DFT results

KZnP in P6_3/mmc
functional: r2SCAN+rVV10
volume: 23.7 Å3/atom
experimental value: volume 24.48 Å³/atom (diffraction)

CoAgSb2 in P-3m1
functional: GAM
volume: 21.2 Å3/atom

Hf3Ge2 in P4/mbm
functional: DFT (r2SCAN)
volume: 18.7 Å3/atom

BiTeSe4 in P-1
functional: DFT (LDA)
volume: 26.2 Å3/atom

V4ZnGeC2 in P-6m2
functional: r2SCAN+rVV10
volume: 11.7 Å3/atom

VSnS4 in P21/c
functional: PET-OMat-S (machine-learned potential)
volume: 19.7 Å3/atom

KTaO3 in P4mm
functional: DFT (r2SCAN)
volume: 12.8 Å3/atom
experimental value: KTaO3 (Pm-3m): volume 12.69 Å³/atom (298 K, diffraction)

Sc4TeSe3 in Pm-3m
functional: PET-OMat-S (machine-learned potential)
volume: 22.0 Å3/atom

La2CuSi2 in C2/m
functional: DFT (r2SCAN)
volume: 22.8 Å3/atom

InZr5N4 in C2/m
functional: DFT (r2SCAN)
remark: doubtful
volume: 14.8 Å3/atom

MgNi4P2 in R-3m
functional: PET-OMat-S (machine-learned potential)
volume: 12.7 Å3/atom

MgLa2MnO6 in R-3
functional: SevenNet-l3i5 (machine-learned potential)
volume: 12.0 Å3/atom

HgAlBSnO6 in R3
functional: hybrid DFT (HSE06)
volume: 11.9 Å3/atom

IrP2 in P2_1/c
functional: DFT (LDA)
volume: 14.9 Å3/atom

TaCo3 in I4/mmm
functional: EAM (force field)
volume: 12.4 Å3/atom
experimental value: TaCo3 (Pm-3m): volume 12.36 Å³/atom (diffraction)

YScIrNi in F-43m
functional: DFT (r2SCAN)
volume: 17.9 Å3/atom

TiVNi2SiGe3 in C2/m
functional: MACE-MPA-0 (machine-learned potential)
volume: 13.4 Å3/atom

Ti2CrCo in Fm-3m
functional: DFT (r2SCAN)
remark: doubtful
volume: 14.0 Å3/atom

Rh4Cu2Ag3 in Immm
functional: DFT (LDA)
volume: 13.8 Å3/atom

Zn2TaN3 in Cmc2_1
functional: hybrid DFT (HSE06)
volume: 12.7 Å3/atom

MnAl2O4 spinel in Fd-3m
functional: SCAN
remark: not the ground state
volume: 9.8 Å3/atom

Y3RhAg2Ga3 in P-62m
functional: DFT (r2SCAN)
volume: 20.4 Å3/atom

MnNi6In in P4/mmm
functional: DFT (r2SCAN)
volume: 11.9 Å3/atom

Li2BaCaBi2 in C2/m
functional: PET-OMat-S (machine-learned potential)
volume: 29.9 Å3/atom